HSE06 predicts that the As-As pair (As_{C}–As_{C}) in cubic diamond (carbon) (remark: As_C–As_C(0) is lower with its parts further apart) has a total magnetic moment in charge state 0 of 0 Bohr magnetons. r2SCAN+rVV10 predicts that Na₃YNp₂Se₆ (space group C2/m) has a bandgap calculated with spin–orbit coupling (SOC) of 0.50 eV. r2SCAN with HSE06 band edges predicts that a C-for-O substitution (C_{O}) in bismite (bismuth oxide) (4e site at (0.28, 0.2, 0.21), most favorable growth conditions for the defect) (remark: further charges may be stable) has a formation energy at the VBM for charge state +3 of -0.10 eV. r2SCAN gives Mn₂P₂S₇ (space group C2) a one-dimensional rms displacement of Mn atoms at 0 K of 0.055 Å, a one-dimensional rms displacement of P atoms at 0 K of 0.049 Å and a one-dimensional rms displacement of S atoms at 0 K of 0.059 Å. r2SCAN+rVV10 predicts that Cs3Ca2Cl6 (space group I4/mmm) has a conduction-band effective mass of 3.10 m_e. GW (G0W0@r2SCAN) gives La₄O₄Se₃ (space group Amm2) a calculated minimum vertical gap between the valence and conduction bands of 2.66 eV, a bandgap calculated with spin–orbit coupling (SOC) of 2.61 eV and a calculated smallest direct gap including spin–orbit coupling (SOC) of 2.64 eV. Experiment gives La4O4Se3 (Amm2) a band gap of 1.89 eV (diffuse reflectance). r2SCAN gives La4NiPt (space group P21/m) a closest La–Ni contact distance of 2.80 Å and a closest La–Pt contact distance of 2.93 Å. r2SCAN predicts that CaTi₂S₄ (space group C2/m) has a Curie temperature (Tc) of 135 K. r2SCAN predicts that the 193Ir Mössbauer spectrum of FeIrZn (space group Imm2) has an Ir quadrupole splitting of -2.69 mm/s, a main component V_zz of the EFG tensor at Ir of -16.3 ×10²¹ V/m² and an EFG asymmetry parameter η at the Ir site of 0.65. r2SCAN+rVV10 with HSE06 band edges predicts that a film of Ni (111) on SiO₂ (111) (α-cristobalite type) has an n-SBH of 2.71 eV. When Ni on SiO2 (amorphous) is measured, the Schottky barrier for electrons is 3.7 eV (typical value). r2SCAN predicts that the 197Au Mössbauer spectrum of Cu₂Au₄Zn (space group I4/mmm) has an Au quadrupole splitting of 1.93 mm/s, a main component V_zz of the EFG tensor at Au of 17.4 ×10²¹ V/m² and an EFG asymmetry parameter η at the Au site of 0.50. r2SCAN gives the 197Au Mössbauer spectrum of Au₄Si (space group Im3̄m) an Au quadrupole splitting of -2.15 mm/s, a main component V_zz of the EFG tensor at Au of -20.2 ×10²¹ V/m² and an EFG asymmetry parameter η at the Au site of 0.00.